Calculated properties

According to PBE, θ-Al<sub>2</sub>O<sub>3</sub> in C2/m (uniaxial strain ∥ [001]: -1%) has a CBM effective mass of 0.37 mₑ.
At the LDA level, cubic Co<sub>2</sub>Hf in Fd-3m (9 GPa) shows a N(E) within ~0.2 eV of E<sub>F</sub> of 1.195 states/eV per atom.
At the PBEsol level, triclinic H4 Li4 O10 S1 Se1 in P1 (+0.5% strain applied along the [100] axis) shows an E<sub>strained</sub> − E<sub>unstrained</sub> of -0.013 meV atom⁻¹ and a uniaxial stress (+ tensile, − compressive) of 0.221 GPa.
At the WC level, cubic perovskite FeLaO<sub>3</sub> (6 GPa) (remark: doubtful) shows a max. atomic spin moment m<sub>s</sub> of 2.353 μB. As measured, FeLaO3 (orthorhombic perovskite, Pnma) at ambient pressure has an ordered moment of 4.4 μB (for Fe, neutron diffraction).
According to HSE06, monoclinic VTa<sub>3</sub>S<sub>10</sub> in Pm (5 GPa) has a theoretical E<sub>gap</sub> of 0.00 eV.
At the PBEsol level, tetragonal Ru<sub>2</sub>LaSi<sub>2</sub> in I4/mmm (remark: without LO-TO splitting) shows a maximum zone-center phonon frequency (no LO-TO splitting) of 399 1/cm.
At the HSE06@PBE level, CsCl-type KBr shows a theoretical E<sub>gap</sub> of 5.23 eV. Experimentally, KBr (Fm-3m) has a band gap of 7.4 eV.
According to PBEsol, rock-salt TiN in Fm-3m (+1% uniaxial strain along [110]) has a cell volume per atom of 9.3 Å³/atom. When unstrained TiN (Fm-3m) is measured, the volume is 9.51 Å³/atom (diffraction).
At the PBE level, monoclinic Lu<sub>4</sub>O<sub>3</sub>Se<sub>3</sub> in Cm (at the lattice parameters of Lu<sub>4</sub>O<sub>3</sub>S<sub>3</sub>) shows a mean nearest-neighbor separation of 2.324 angstrom and an average first-shell bond length around the Se site of 2.823 angstrom.
At the GFN1-xTB (tight binding) level, monoclinic AlB<sub>3</sub>As<sub>4</sub> in C2/m shows a cell volume per atom of 14.4 Å³/atom.
According to RPBE+D3, CdAsTe3 in C2/m (on the lattice of CdPTe3) (remark: doubtful) has a N(E) within ~0.2 eV of E<sub>F</sub> of 0.229 states/eV per atom.
At the PBE level, wurtzite CdS in P6<sub>3</sub>mc (remark: without LO-TO splitting) shows a maximum zone-center phonon frequency (no LO-TO splitting) of 281 1/cm. Experimentally, CdS (F-43m) has a highest zone-centre phonon of 246 cm⁻¹ (film, 4.1 nm, 100 K, in situ resonant Raman).
According to PBE, Hf3ZrO8 in I-42m has a formation enthalpy of -3.40 eV per atom.
At the HSE06@PBE level, orthorhombic H<sub>2</sub>Cd<sub>2</sub>SiO<sub>5</sub> in Imm2 shows a theoretical minimum vertical band gap of 4.119 eV.
At the GW (G0W0 from PBE) level, alpha-LiAlO2 in R-3m (+2.4% uniaxial strain along [1-100]) shows a theoretical minimum vertical band gap of 8.627 eV.
According to PBE, tetragonal AlInSb<sub>2</sub> in P-4m2 (ε<sub>biax</sub> = -2.25% in the (001) plane, all other strains zero) (remark: without LO-TO splitting) has a maximum zone-center phonon frequency (no LO-TO splitting) of 317 1/cm.